## Fe, (110) slab, roughly 11 Å in thickness, outermost Fe sites occupied by Ir
GGA-PBEsol results
remark: doubtful
density of states within about 0.2 eV of the Fermi level: 1.520 states/eV per atom
spin polarisation near the Fermi level: 2.16 %
largest spin moment on one atom: 0.971 μB

## CuSr2O3 (Immm, orthorhombic)
GGA-PBE results
lattice constant a: 3.552 Å
lattice constant b: 3.976 Å
lattice constant c: 12.71 Å
observed: a = 12.72, b = 3.904, c = 3.496 Å (orthorhombic chain cuprate, powder X-ray diffraction, on the paper's own axes)

## Sn2Si2Ge3C (R3m, rhombohedral)
GGA-PBEsol results
remark: doubtful: it includes the strain energy of another functional's geometry
energy of mixing from SnSiGe2 and SnSiC2 in the R3m structure: 122.8 meV/atom

## Li3InGa (R3m)
SCAN results
density of states within about 0.2 eV of the Fermi level: 0.201 states/eV per atom

## NaI (Fm-3m, cubic), (110) surface plane, 9.0 Å thick film
PBE+D3(BJ) results
electron affinity: 2.4 eV
observed: NaI (Fm-3m): electron affinity = 1.5 eV

## monoclinic MoTe2
rev-vdW-DF2 results
density of states within about 0.4 eV of the Fermi level: 0.380 states/eV per atom

## In3P2As (P3m1, trigonal), neutral P vacancy defect (site 1 of 2), supercell of 24 atoms
r2SCAN meta-GGA results
remark: doubtful: the moment doesn't fit the electron count, so bands are partly filled on this k-mesh
net spin moment of the cell: 0.775 μB
largest spin moment on one atom: 0.068 μB

## AgW2 (P-3m1, trigonal), (11-20) surface plane, 9.3 Å thick film
EAM (force field) results
surface energy: 1.7 J/m²

## ordered Sc0.5Al0.5N (P4/mmm, tetragonal), (110) surface plane, 8.6 Å thick film
GGA-PBEsol results
electron affinity: 2.4 eV

## CdTeMoO6 (P-421m, tetragonal)
r2SCAN+D3(BJ) results
volume: 14 Å³ per atom
observed: volume = 14.07 Å³/atom (293 K, diffraction)

## HfOS (P213, cubic), (001) surface plane, 11.3 Å thick film
DFT-LDA results
electron affinity: 3.2 eV

## Mg4AsBr3Cl2 (P-62m)
r2SCAN meta-GGA results
formation energy: -1.5 eV per atom

## Ga3Ir (P42/mnm, tetragonal), (100) surface plane, 6.5 Å thick film
r2SCAN meta-GGA results
remark: doubtful: it includes the strain energy of another functional's geometry
surface energy: 1.6 J/m²

## Nb2TaCN2 (Immm, orthorhombic), (010) surface plane, 8.8 Å thick film
GGA-PBE results
remark: doubtful: it includes the strain energy of another functional's geometry
surface energy: 1.1 J/m²

## ZnFe2LiAs2 (Pmma, orthorhombic), (110) surface plane, 7.7 Å thick film
PET-OMat-S (machine-learned potential) results
surface energy: 1.0 J/m²

## WMo2O9 (P-3m1, trigonal)
GGA-PBEsol results
density: 5.259 g/cm³
mean distance to the nearest neighbour: 1.896 Å
lattice constant a: 5.369 Å
lattice constant c: 6.573 Å
mean distance from W to its 6 nearest neighbours: 1.904 Å
mean distance from Mo to its 6 nearest neighbours: 1.895 Å

## Sn2CdBeP4 (I-4, tetragonal)
r2SCAN+D3(BJ) results
longitudinal speed of sound in a polycrystal: 5.363 km/s
transverse speed of sound in a polycrystal: 3.036 km/s
elastic Debye temperature: 357.7 K

## ordered AlSe0.75S0.25 (P3m1, trigonal), Ge-on-Al substitution (site 3 of 4), on 1 of 16 sublattice sites
SCAN results
calculated widest gap near the Fermi level: 0.993 eV
calculated gap between filled and empty levels: 0.000 eV

## Mn3Ge (P63/mmc, hexagonal), (0001) surface plane, 8.2 Å thick film
GGA-PBEsol results
surface energy: 2.2 J/m²

## ordered Zr0.2Ti0.8N (I4/m, tetragonal), (001) surface plane, 8.6 Å thick film
r2SCAN meta-GGA results
work function: 2.5 eV

## HfO2 (P42/nmc, tetragonal), (100) surface plane, 9.0 Å thick film
DFT-LDA results
electron affinity: 2.2 eV
observed: HfO2 (phase not stated): electron affinity = 2.5 eV

## Cd3F2BrCl3 (Fmm2)
SevenNet-0 (machine-learned potential) results
bulk modulus: 28 GPa

## rhombohedral Al4C3, (11-20) surface plane, 6.7 Å thick film
DFT-LDA results
calculated band gap: 1.4 eV
observed: bulk Al4C3 (R-3m): band gap = 2.0 eV (approximate value)

## FeSb (P63/mmc, hexagonal), (11-20) surface plane, 8.0 Å thick film
GGA-PBE results
mean distance to the nearest neighbour: 2.564 Å
distance between the film's outermost nuclei: 6.181 Å
shortest distance between two atoms: 2.502 Å

## CuPt-type In0.5Ga0.5P, (11-20) surface plane, 8.1 Å thick film
HSE06@PBE results
ionization energy: 5.7 eV

## ordered Al0.5Ga0.5N (R-3m, rhombohedral)
r2SCAN+D3(BJ) results
shear modulus (Hill average): 196.7 GPa
Young's modulus (Hill average): 473.8 GPa
elastic constant C11: 593.1 GPa
elastic constant C12: 130.1 GPa
elastic constant C13: 78.40 GPa
elastic constant C33: 644.7 GPa

## Ni3Sn4 (C2/m), (110) surface, 7.8 Å film
GGA-PBE results
calculated band gap: 0.0 eV
observed: bulk Ni3Sn4 (C2/m): band gap = 0 eV (metallic, no gap)

## rutile ZnF2 (P42/mnm), (110) surface, 10.0 Å film
WC results
calculated smallest direct gap: 3.403 eV
observed: bulk ZnF2 (P42/mnm): band gap = 7.0 eV

## In2SeS (P4/mmm)
DFT-LDA results
remark: doubtful: it includes the strain energy of another functional's geometry
energy of mixing from InSe and InS in the Fm-3m structure: 10.13 meV/atom

## Ga2InN3 (Cmc21, orthorhombic), (100) surface plane, 9.9 Å thick film
WC results
ionization energy: 6.1 eV

## A15 PtNb3 (Pm-3n, cubic)
PET-OMAD-S (machine-learned potential) results
volume: 17 Å³ per atom
observed: volume = 16.96 Å³/atom (diffraction)

## ordered Hf0.5Zr0.5S2 (P2/m, monoclinic), free-standing 2D crystal, 2-layer slab
DFT-LDA results
electron affinity: 5.6 eV